Computed values

In the lab, SiC (R3m) shows a volume of 10.35 Å³/atom (diffraction). Within DFT-PBEsol, trigonal SiC (space group P3m1) is found to have an atomic volume of 10.9 Å³/atom.
Within DFT-PBEsol, orthorhombic NiVO₃ (space group Cmcm) (remark: doubtful) is found to have an atomic volume of 13.2 Å³/atom.
Within DFT-PBE, hexagonal La₂VMoN₄ (space group P6̄m2) is found to have an atomic volume of 12.5 Å³/atom.
Within DFT-r2SCAN, Au3Bi (space group Pmmn) is found to have an atomic volume of 21.0 Å³/atom.
cubic In₄SbP₃ (space group P4̄3m) was studied in LAK, where its atomic volume equals 29.2 Å³/atom.
Ba2TiSnO6 (space group P4/mmm) (-1% biaxial strain in the (001) plane) was studied in BLYP, where its atomic volume equals 14.3 Å³/atom.
Experimentally, unstrained VP2O7 (P21) has a volume of 12.38 Å³/atom (diffraction). monoclinic VP₂O₇ (space group P2₁/c) (-2.4% biaxial strain in the (001) plane) was studied in DFT-PBEsol, where its atomic volume equals 12.6 Å³/atom.
Within PET-MAD-S 1.6 (machine-learned potential), monoclinic Mg₁₀TlCd (space group C2) is found to have an atomic volume of 22.4 Å³/atom.
In the lab, TiCu (P4/nmm) shows a volume of 14.22 Å³/atom (diffraction). γ-TiCu (space group P4/nmm) was studied in EAM (force field), where its atomic volume equals 14.8 Å³/atom.
rhombohedral Ti₈C₅ (space group R3̄m) was studied in DFT-PBE, where its atomic volume equals 12.4 Å³/atom.
Within DFT-r2SCAN, orthorhombic Hf₃N₂O₃ (space group Cmc2₁) is found to have an atomic volume of 13.8 Å³/atom.
trigonal In₂PSb (space group P3m1) was studied in DFT-r2SCAN, where its atomic volume equals 30.3 Å³/atom.
Experimentally, LaTaO4 (Cmc21) has a volume of 13.61 Å³/atom (diffraction). tetragonal LaTaO₄ (space group P4̄m2) was studied in DFT-PBEsol, where its atomic volume equals 12.3 Å³/atom.
monoclinic HfSnS₂Se₂ (space group Cm) (+0.8% biaxial strain in the (001) plane) was studied in MACE-MPA-0 (machine-learned potential), where its atomic volume equals 26.1 Å³/atom.
Within PBE+D3(BJ), hexagonal BiVO₂Se₂ (space group P6̄m2) is found to have an atomic volume of 16.5 Å³/atom.
Within PET-OMat-S (machine-learned potential), hexagonal AgTiAl₂ (space group P6̄m2) is found to have an atomic volume of 16.6 Å³/atom.
Within DFT-PBE, monoclinic In₂PAs (space group Cm) is found to have an atomic volume of 28.0 Å³/atom.
Experimentally, MgTe (P63mc) at ambient pressure has a volume of 33.00 Å³/atom (diffraction). Within DFT-PBE, NiAs-type MgTe (space group P6₃/mmc) (at 3 GPa) is found to have an atomic volume of 25.2 Å³/atom.
In the lab, unstrained LiBeAs (P4/nmm) shows a volume of 14.57 Å³/atom (diffraction). Within PET-OMat-S (machine-learned potential), LiBeAs (space group P4/nmm) (-1% uniaxial strain along [100]) is found to have an atomic volume of 14.4 Å³/atom.
Within DFT-r2SCAN, YInN2 (space group P3m1) is found to have an atomic volume of 13.6 Å³/atom.
Experiment gives unstrained As2Se3 (C2/m) a volume of 23.13 Å³/atom (diffraction). As2Se3 (space group C2/m) (-2% uniaxial strain along [001]) was studied in CHGNet 0.3.0+D3(BJ) (machine-learned potential) (remark: doubtful: it relaxed to a cell whose proportions differ from the given one's by over 8%), where its atomic volume equals 22.7 Å³/atom.
hexagonal Co₂AgAu (space group P6̄m2) (+2.25% uniaxial strain along [1-100]) was studied in EAM (force field), where its atomic volume equals 14.3 Å³/atom.
In experiments on BaFCl (P4/nmm), the volume is 23.25 Å³/atom (diffraction). Within PET-OMAD-S+D3(BJ) (machine-learned potential), zhangpeishanite (BaFCl) is found to have an atomic volume of 21.9 Å³/atom.
Mn3Co3B4O12 (space group R3) was studied in PBE+U, where its atomic volume equals 11.5 Å³/atom.
Experiment gives unstrained Ba2CaOsO6 (Fm-3m) a volume of 14.60 Å³/atom (diffraction). Within PET-OMat-S (machine-learned potential), Ba2CaOsO6 (space group Fm-3m) (+0.5% biaxial strain in the (111) plane) (remark: not the ground state) is found to have an atomic volume of 15.2 Å³/atom.
tetragonal PbGe₃ (space group P4̄m2) was studied in SevenNet-l3i5 (machine-learned potential), where its atomic volume equals 28.3 Å³/atom.
Within DFT-PBEsol, orthorhombic GaAlP₂ (space group Pmc2₁) (+1.2% uniaxial strain along [001]) is found to have an atomic volume of 20.4 Å³/atom.
orthorhombic LiCuCl₂ (space group Pmn2₁) was studied in DFT-PBEsol, where its atomic volume equals 19.2 Å³/atom.
Hf3ZrO8 (space group P-42m) was studied in DFT-PBE, where its atomic volume equals 11.3 Å³/atom.
Experiment gives SrSe (Fm-3m) a volume of 30.23 Å³/atom (diffraction). Within PET-MAD-S 1.6 (machine-learned potential), rock-salt SrSe (space group Fm3̄m) is found to have an atomic volume of 30.8 Å³/atom.
As measured, ZrH2 (I4/mmm) at ambient pressure has a volume of 9.13 Å³/atom (diffraction). Within DFT-r2SCAN, ε-ZrH₂ (at 8 GPa) is found to have an atomic volume of 8.7 Å³/atom.
When CoSi2 (Fm-3m) is measured, the volume is 12.87 Å³/atom (diffraction). fluorite-type CoSi2 (space group Fm-3m) was studied in DFT-PBEsol, where its atomic volume equals 12.5 Å³/atom.